DFT results

PBE gives WGeO4 (Pmn21) a calculated band gap of 0.0 eV.

HSE06@PBE predicts that BCl$_2$KO$_3$Zn$_2$ (R32) (ε$_{biax}$ = +1.6% in the (0001) plane, all other strains zero) has a calculated band gap of 5.7 eV. When unstrained BCl2KO3Zn2 (R32) is measured, the optical gap is 6.42 eV (UV absorption edge).

MACE-MPA-0 (machine-learned potential) predicts that MgZnSn2O6 (R3) has a shear modulus (Hill average) of 57.77 GPa, a Young's modulus (Hill average) of 153.2 GPa, an elastic constant C11 of 269.3 GPa, an elastic constant C12 of 125.2 GPa, an elastic constant C13 of 84.21 GPa and an elastic constant C33 of 215.9 GPa.

MACE-MPA-0 (machine-learned potential) gives NbGe2 (Fddd) a volume of 16 Å³/atom.

rev-vdW-DF2 predicts that BePb$_4$SSe$_4$ (I4mm) (pressure: 4.5 GPa) has a lattice constant a of 4.142 Å, a lattice constant c of 28.50 Å, a density of 8.053 g/cm³, a mean distance to the nearest neighbour of 2.619 Å, a shortest distance from Se to its first shell of neighbours of 2.222 Å and a longest distance from Se to its first shell of neighbours of 2.942 Å.

PET-OMAD-S (machine-learned potential) predicts that AsGaMo (I4mm) has a volume of 15 Å³/atom.

HSE06@PBE predicts that AlAs$_4$Ga$_3$ (Cm) (ε$_{biax}$ = -4.5% in the (010) plane, all other strains zero) has a calculated smallest direct gap of 1.470 eV. As measured, Ga0.75Al0.25As (alloy, F-43m) has a band gap of 1.81 eV (film, 300 K, direct, reflectivity).

revTPSS predicts that epsilon-Ag3Sn (Pmmn) (+1.6% biaxial strain in the (001) plane) (remark: doubtful: the k-mesh, or the interpolation on it, may be too coarse) has a density of states within about 0.2 eV of the Fermi level of 0.245 states/eV per atom.

PBE predicts that Ni2TeCS2 (P21) has a lattice constant a of 5.351 Å, a lattice constant b of 5.941 Å, a lattice constant c of 6.015 Å, a density of 5.594 g/cm³, a mean distance to the nearest neighbour of 2.025 Å and a β of the conventional cell of 94.42 °.

MACE-MPA-0 (machine-learned potential) gives N$_3$Ru$_2$Zr (I4/mmm) (remark: without LO-TO splitting) a highest zone-center phonon of 526 cm-1.

PET-OMAD-S (machine-learned potential) gives AgCu$_2$LiTe$_2$ (P$\bar{3}$m1) (remark: without LO-TO splitting) a highest zone-center phonon of 379 cm-1.

HSE06 predicts that O$_9$RuSr$_3$TiZr (P3m1) (-2.4% strain along the [0001] axis, no transverse cell relaxation) has a magnetic moment of 0.1 μB/atom.